Within PBEsol, Mo3Ge in P4/mmm is found to have an electronic density of states near the Fermi level (within about 0.2 eV) of 1.032 states/eV per atom, an average Fermi velocity of 3.946 10⁵ m/s, a Drude plasma energy ħω_p averaged over directions of 6.324 eV, an unscreened plasma energy in the basal plane of 6.212 eV, a c-axis Drude plasma frequency of 6.543 eV and a direction-averaged ρλ of 6.029 10⁻¹⁶ Ω m².

SO3 (sulfur trioxide) in P2_1/c (+1.5% equibiaxial strain in (001)) was studied in r2SCAN+rVV10, where its average volume per atom equals 13.0 Å^3/atom. Experimentally, unstrained SO3 (P21/c) has a volume of 13.78 Å³/atom (diffraction).